Simulation summary

Calculations on LiCuO2 [C2/m] with DFT (PBEsol) yield a crystallographic density Dx of 4.579 g/cm^3, a ⟨dNN⟩ of 1.897 Å, a lattice parameter a of 5.730 Å, a lattice parameter b of 2.701 Å, a c lattice constant of 5.508 Å and an interaxial angle β in the conventional cell of 119.3 °.

With DFT-LDA, we obtain for B1 LiCl (+1.5% biaxial strain in the (110) plane) a strain energy per atom of 1.899 meV per atom and a ⟨σ∥⟩ (tension positive) of 1.280 GPa.

With PET-OMat-S (machine-learned potential), we obtain for wurtzite MgSe (at 3 GPa) an average lattice thermal conductivity at 300 K of 13.57 W/m·K, a κL perpendicular to c at 300 K of 12.85 W/m·K, a lattice thermal conductivity parallel to c (300 K) of 15.02 W/m·K and an isotropic average of the lattice thermal conductivity tensor at 300 K in the absence of isotopic disorder of 14.37 W/m·K.

With DFT (PBEsol), we obtain for Ba3CdF8 [Pm-3m] a Debye temperature from elastic constants of 264.5 K.

In experiments on HfNi2Al (Fm-3m), the Debye temperature is 287 K (calorimetric, low-temperature specific heat). Calculations on Heusler HfNi2Al [Fm-3m] with DFT (PBEsol) yield a second-order elastic constant C44 of 56.73 GPa, a polycrystalline Poisson's ratio ν (Hill average) of 0.363, a longitudinal sound velocity vl (polycrystalline) of 4.986 km/s, a transverse acoustic velocity vT in polycrystalline form of 2.314 km/s and a Debye temperature from elastic constants of 324.9 K.

With DFT-LDA, we obtain for CaAlSiH [P3m1] (-3% biaxial strain in the (0001) plane) a hole eff. mass (directional harmonic avg.) of 0.285 m_e.

With rSCAN, we obtain for Ga2AlP2N [Cm] a calculated minimum direct energy gap of 0.820 eV.

With DFT (PBEsol), we obtain for Ti3Ru2Os [P-3m1] a longitudinal sound velocity vl (polycrystalline) of 6.269 km/s, a transverse acoustic velocity vT in polycrystalline form of 3.434 km/s and a Debye temperature from elastic constants of 470.9 K.

With HSEsol, we obtain for Lu2InN3 [P-3m1] a calculated minimum direct energy gap of 3.186 eV.

As measured, Si (Fd-3m) has a density of 2.3 g/cm³ (298 K, rounded value). With DFT (PBEsol), we obtain for Si-II a crystallographic density Dx of 3.107 g/cm^3, a ⟨dNN⟩ of 2.488 Å, a lattice parameter a of 4.802 Å, a c lattice constant of 2.604 Å and a smallest separation between any silicon atom and another atom of 2.488 Å.

Calculations on TaNb2C3 [P-3m1] with DFT (PBEsol) yield a second-order elastic constant C33 of 568.8 GPa, a second-order elastic constant C44 of 263.1 GPa, a ħω_p (directional average) of 7.174 eV, an intraband plasma energy for polarisation parallel to the basal plane of 7.191 eV, an intraband plasma frequency ωp (E ∥ c) of 7.142 eV and a product of resistivity and electron mean free path, averaged over directions of 7.826 10⁻¹⁶ Ω m².

Calculations on NbVN2 [P-6m2] with DFT (PBE) yield a DOS within ~0.2 eV of EF of 0.153 states/eV per atom and a ⟨vF⟩ of 2.410 10⁵ m/s.